{"formula": "MgPbSe2", "sg": "P-3m1", "xc": "HSE06 hybrid DFT", "volume [A^3/atom]": 25}
{"formula": "Ga6NPSb4", "sg": "Pmm2", "xc": "DFT (PBEsol)", "volume [A^3/atom]": 23}
{"formula": "AuIn2", "sg": "P4/mmm", "xc": "SevenNet-l3i5 (machine-learned potential)", "volume [A^3/atom]": 25, "lab value": "AuIn2 (Fm-3m): volume = 22.91 Å³/atom (diffraction)"}
{"formula": "In2GaAl2P5", "sg": "R3m", "case": "at 1 GPa", "xc": "PET-OMat-S (machine-learned potential)", "volume [A^3/atom]": 23}
{"formula": "IrNi4", "sg": "I4/m", "xc": "r2SCAN meta-GGA", "volume [A^3/atom]": 11}
{"formula": "alpha-rhombohedral boron", "case": "+2.25% uniaxial strain parallel to [11-20]", "xc": "MACE-MPA-0 (machine-learned potential)", "volume [A^3/atom]": 7, "lab value": "unstrained B (R-3m): volume = 7.32 Å³/atom (diffraction)"}
{"formula": "beta-beryllium oxide", "xc": "r2SCAN+D3(BJ)-ATM", "volume [A^3/atom]": 7, "lab value": "volume = 6.97 Å³/atom (diffraction)"}
{"formula": "MoRu2", "sg": "C2/c", "xc": "MACE-MPA-0 (machine-learned potential)", "volume [A^3/atom]": 15}
{"formula": "ZrCuIn", "sg": "P63mc", "xc": "vdW-DF3-opt2", "volume [A^3/atom]": 19}
{"formula": "CsNa2F3", "sg": "Immm", "xc": "r2SCAN meta-GGA", "volume [A^3/atom]": 17}
{"formula": "ScIr2Ga", "sg": "Fm-3m", "xc": "HSE06 hybrid DFT", "volume [A^3/atom]": 15}
{"formula": "InAlO3", "sg": "R3m", "case": "+1% uniaxial strain parallel to [11-20]", "xc": "r2SCAN meta-GGA", "volume [A^3/atom]": 11}
{"formula": "Al7P2As2Sb3", "sg": "R3m", "xc": "HSE06 hybrid DFT", "volume [A^3/atom]": 25}
{"formula": "Bi2S2ICl", "sg": "Pm", "xc": "r2SCAN+D3(BJ)", "volume [A^3/atom]": 31}
{"formula": "LiSeSbS", "sg": "Pm", "xc": "HSE06 hybrid DFT", "volume [A^3/atom]": 24}
{"formula": "Ti2RuAl3", "sg": "P3m1", "xc": "HSE06 hybrid DFT", "volume [A^3/atom]": 16}
{"formula": "Ba3Eu3Ca2Mg4", "sg": "I4/mmm", "xc": "HSE06 hybrid DFT", "remark": "not the ground state", "volume [A^3/atom]": 43}
{"formula": "Zr6Ta3Ir2Rh", "sg": "Cmmm", "case": "under biaxial strain of +0.75% in the (100) plane", "xc": "SG4", "volume [A^3/atom]": 19}
{"formula": "BaCuSb", "sg": "P-6m2", "xc": "r2SCAN meta-GGA", "volume [A^3/atom]": 29}
{"formula": "Al2S3 (aluminum sulfide)", "sg": "Cc", "xc": "DFT (PBEsol)", "volume [A^3/atom]": 21}
{"formula": "zinc blende magnesium sulfide", "xc": "rev-vdW-DF2", "volume [A^3/atom]": 23, "lab value": "MgS (Fm-3m): volume = 17.61 Å³/atom (diffraction)"}
{"formula": "Ni2CuAl", "sg": "P4/mmm", "xc": "DFT-LDA", "volume [A^3/atom]": 11}
{"formula": "MgPb2Sn2Se5", "sg": "R3m", "xc": "HSE06 hybrid DFT", "volume [A^3/atom]": 27}
{"formula": "TaNi", "sg": "P4/nmm", "xc": "HSE06 hybrid DFT", "volume [A^3/atom]": 14}